Calculated properties

At the PET-OMat-S (machine-learned potential) level, Al3CoNi (No. 156) shows a volume of 14 Å³/atom.
According to DFT-r2SCAN, W3CrO12 (No. 8) (under 15 GPa pressure) has a longest distance from O to its first shell of neighbours of 2.028 Å and a change in volume of -7.666 %.
According to r2SCAN+rVV10, CdSnSSe (No. 25) (under 8 GPa pressure) (remark: doubtful) has a shortest distance from S to its first shell of neighbours of 2.571 Å.
According to r2SCAN+rVV10, C10H14O4Pt (No. 2) (biaxially strained by +1% in the (001) plane) (remark: doubtful) has a hole mass (harmonic mean over directions) of 2.383 m_e.
At the DFT-r2SCAN level, Na4Li4HfZrO8 (No. 2) shows a mean electron mass of 0.63 m_e.
At the MACE-MPA-0 (machine-learned potential) level, Cd8S5SeTe2 (No. 10) shows a bulk modulus of 57 GPa.
At the vdW-DF2 level, HfTiGe2O8 (No. 82) (biaxially strained by +1.6% in the (001) plane) shows an onset of strong absorption (10 per μm) of 2.405 eV, a reflectance at 589 nm of 23.02 %, a refractive index at 589 nm of 2.845, an extinction coefficient at 589 nm of 0.007, a refractive index at 193 nm of 1.966 and an extinction coefficient at 193 nm of 1.166.
At the HSE06+D3 level, AgAlP2SeS5 (P1) shows a calculated smallest direct gap of 3.159 eV and a hole mass (harmonic mean over directions) of 0.920 m_e.
At the HSE06+D3 level, C2N4O4Te3 (No. 15) (uniaxially strained by +2% along [100]) shows a volume of 19 Å³/atom.
According to TM, ScGeNO2 (No. 24) has a mean electron mass of 0.53 m_e.
At the HSE06+D3 level, C6F15P (No. 148) (under 6 GPa pressure) shows a calculated band gap of 6.1 eV.
According to TM, lithium niobate-type zinc metagermanate has a hole mass (harmonic mean over directions) of 2.448 m_e.
At the DFT-r2SCAN level, KFeHf2O6 (Amm2) (remark: not the ground state) shows an energy of formation of -2.8 eV/atom.
According to DFT (LDA), a sheet of WMoO6 (-0.8% equibiaxial in-plane strain) (remark: doubtful) has an ionization energy of 8.2 eV.
According to PET-OMAD-S (machine-learned potential), Sn13C (No. 44) has a lowest optical phonon at the zone centre (negative if imaginary) of 24.01 cm⁻¹.
At the r2SCAN+D3(BJ) level, LaFCl2 (No. 160) (uniaxially strained by +1% along [1-100]) shows a volume of 24 Å³/atom.
According to DFT-r2SCAN, CaRuFeP2 (No. 119) has an energy of formation of -0.8 eV/atom.
According to r2SCAN+rVV10, RbTlAg2Te2 (No. 164) (using the RbKAg2Te2 cell parameters) has a calculated smallest direct gap of 0.693 eV.
According to PET-MAD-S 1.6 (machine-learned potential), Li2CdSiTe4 (No. 121) has an energy of formation of -0.6 eV/atom.
At the r2SCAN+rVV10 level, SnPt3S8 (No. 12) shows a mean electron mass of 0.50 m_e.
At the DFT-HSE06 level, CaMn2NbO6 (P1) shows a net moment of 0.1 μB/atom.
At the DFT-PBEsol level, Ti5Fe4Ni (No. 123) (remark: without LO-TO splitting) shows a top optical phonon of 376 cm-1.
According to rVV10, carbon dioxide (No. 60) has a volume of 14 Å³/atom. In the lab, CO2 (Pa-3) shows a volume of 14.82 Å³/atom (150 K, diffraction).
According to MACE-MPA-0 (machine-learned potential), YbGa2P2 (No. 164) has a lowest optical phonon at the zone centre (negative if imaginary) of 95.10 cm⁻¹.
At the PBEsol+DMFT level, MnCo2Pb (No. 225) (using the MnCo2Sn cell parameters) shows a largest lasting moment of a d shell in the paramagnet of 3.558 μB and a largest instantaneous moment of a d shell of 3.704 μB.
According to DFT-r2SCAN, In2GaBSb4 (I-42m) has a bulk modulus of 54 GPa.
At the DFT-r2SCAN level, MgAg2GeSe4 (No. 1) shows an onset of strong absorption (10 per μm) of 1.690 eV, a reflectance at 589 nm of 23.82 %, a refractive index at 589 nm of 2.699, an extinction coefficient at 589 nm of 0.699, a refractive index at 193 nm of 2.278 and an extinction coefficient at 193 nm of 1.810.
According to DFT-PBEsol, InGa3P2As2 (No. 160) (under 8 GPa pressure) has a hole mass (harmonic mean over directions) of 0.188 m_e, a shear modulus (Hill average) of 41.62 GPa, a Young's modulus (Hill average) of 110.3 GPa, an elastic constant C11 of 167.7 GPa and an elastic constant C12 of 74.42 GPa.
At the HSE06+D3 level, C4H6N4O3Se2 (P-1) (at 3 GPa) shows a longest distance from O to its first shell of neighbours of 1.610 Å and a change in volume of -12.97 %.
According to DFT-PBEsol, TlNaBi2Ti4O12 (No. 38) (remark: doubtful) has a hole mass (harmonic mean over directions) of 1.126 m_e.
At the DFT-r2SCAN level, Cd6LaSc (No. 123) (biaxially strained by -0.8% in the (001) plane) shows a strain normal to the (001) plane of 1.181 %.
At the DFT-r2SCAN level, Zr2MoSi2 (No. 12) shows a bulk modulus of 158 GPa.